Computed values

Compound, Space group, Case, Theory, Result, measured
Zr2PTe2, No. 166, -, DFT-r2SCAN, root-mean-square Fermi velocity 6.10 10⁵ m/s; plasma frequency along a 4.26 eV; plasma frequency along b 4.26 eV; plasma frequency along c 2.14 eV; mean plasma frequency within the layers in r2SCAN 4.26 eV, -
GaZnNi, No. 194, -, DFT-r2SCAN, net magnetic moment 0.00 μB/atom, -
Ti2Re, P-3m1, (11-20) surface, DFT-r2SCAN, surface energy 2.52 J/m2, -
Zr4N3, C2/m, -, r2SCAN with the coupling to phonons, Sommerfeld coefficient γ in r2SCAN 8.88 mJ/(mol K²), -
Ga6Se7, No. 11, -, DFT-HSE06, calculated band gap 1.29 eV, -
In2BiO5, No. 15, -, "r2SCAN, with independent particles", film's extinction coefficient k at 248 nm 0.61; film's refractive index n at 248 nm 2.37, -
scheelite-type BaWO4, I41/a, -, r2SCAN+U, lattice thermal conductivity along a at 300 K by the Boltzmann equation in r2SCAN+U 2.66 W/(m K); lattice thermal conductivity along b at 300 K by the Boltzmann equation in r2SCAN+U 2.66 W/(m K); lattice thermal conductivity along c at 300 K by the Boltzmann equation in r2SCAN+U 2.26 W/(m K); lattice thermal conductivity in its best direction at 300 K by the Boltzmann equation in r2SCAN+U 2.66 W/(m K); free path beyond which half of the heat is carried at 300 K by the Boltzmann equation in r2SCAN+U 20.1 nm; mean lattice thermal conductivity with one isotope of each element at 300 K by the Boltzmann equation in r2SCAN+U 2.53 W/(m K), "thermal conductivity = 2.324 W/(m K) (single crystal, in the basal plane, 323.15 K, laser flash diffusivity with measured specific heat and density), thermal conductivity = 2.26 W/(m K) (along c, at 323 K, by the laser flash method, on a single crystal)"
RuNiBa2O6, No. 164, -, DFT-r2SCAN, density 6.74 g/cm³; energy above competing phases 38 meV/atom; cohesive energy 5.22 eV/atom; states at Fermi level 0.27 per eV per atom, -